Benchmark for NaAu2Ga4 (Pnma)

Volume: measured: 19.05 Å³/atom (293 K, diffraction) | calculated: DFT (r2SCAN) 19.07 Å³/atom